First-principles data

We ran BLYP on orthorhombic BaAg2SnS4 in I222 and found that its enthalpy of formation is -0.8 eV per atom.

When ZnTe (F-43m) is measured, the bulk modulus is 51 GPa. When ZnTe is calculated with PBE+D3, the bulk modulus B is 49 GPa.

We ran optB88-vdW on NaCl-type TbN and found that its C33 is 347 GPa, its C44 is 119 GPa and its C66 is 119 GPa.

We ran r2SCAN+D3 on Cs2AgInCl6 double perovskite and found that its calculated E_g (direct) is 1.58 eV.

We ran PBE0 on cubic perovskite TlMnCl3 in Pm-3m and found that its calculated E_g (direct) is 5.91 eV.

Experimentally, LaAlO3 (R-3c) has a C11 of 337 GPa (Brillouin scattering and ultrasound), a C12 of 151 GPa (Brillouin scattering and ultrasound) and a C13 of 93 GPa (Brillouin scattering and ultrasound). We ran optB86b-vdW on rhombohedral LaAlO3 in R-3c and found that its effective isotropic shear modulus μ is 95.3 GPa, its polycrystalline elastic modulus E is 245 GPa, its effective isotropic Poisson ratio is 0.287, its C11 is 328 GPa, its C12 is 144 GPa and its C13 is 99.8 GPa.

We ran SCAN on monoclinic SeCl4 in C2/c and found that its length of lattice vector a is 16.591 angstrom, its cell parameter along the b axis is 10.028 angstrom, its c is 14.940 angstrom and its lattice angle β is 116.56 deg.

Experimentally, YOs2 (P63/mmc) has a = 5.307, c = 8.79 Å (hexagonal Laves C14, MgZn2-type, 300 K, powder XRD). When hexagonal Laves phase YOs2 is calculated with DFT-r2SCAN, the length of lattice vector a is 5.270 angstrom and the c is 8.915 angstrom.

We ran DFT-HSE06 on 1T-PtS2 (remark: it relaxed far from the starting structure) and found that its calculated E_g (direct) is 2.50 eV.

Measurements on PbVO2(SeO3)F (Pbca) find a volume of 14.46 Å³/atom (293 K, diffraction). When orthorhombic PbVO2(SeO3)F in Pbca is calculated with HSE06+D3, the volume per atom is 14 Å³/atom.

In the lab, Al2O3 (R-3c) shows an electronic permittivity of 3.1 (single crystal, 300 K). When sapphire (Al2O3) (at the r2SCAN geometry) is calculated with DFT-PBEsol (remark: on the structure from r²SCAN), the electronic dielectric constant is 3.27.

We ran PBE+U on Cu2CoSnS4 in I-42m (remark: the highest polar mode's) and found that its zone-center TO phonon frequency is 325 cm-1.

When PbF2 (Fm-3m) is measured, the bulk modulus is 61 GPa (fluorite, mean cation polyhedral modulus, equals crystal's by symmetry). When beta-PbF2 (at the r2SCAN geometry) is calculated with AFQMC, under hydrostatic pressure (remark: in a supercell of 6 atoms, carried to the infinite crystal by the RPA), the bulk modulus B is 81 GPa.

As measured, CdSnP2 (I-42d) has a Debye temperature of 264 K (chalcopyrite). When chalcopyrite CdSnP2 is calculated with DFT-PBEsol, the longitudinal sound velocity is 4.65 km s⁻¹, the transverse sound velocity is 2.49 km s⁻¹ and the Debye temperature T_D is 280 K.

We ran AM05 on hP12-WB2 and found that its effective isotropic shear modulus μ is 241 GPa, its polycrystalline elastic modulus E is 586 GPa, its effective isotropic Poisson ratio is 0.214, its C11 is 624 GPa, its C12 is 156 GPa and its C13 is 199 GPa.

Experimentally, Ca2ZnSi2O7 (P-421m) has a static permittivity of 11 (polycrystal, microwave measurement). When Ca2ZnSi2O7 in P-421m is calculated with PBE+D3, the total (electronic + ionic) dielectric constant is 12.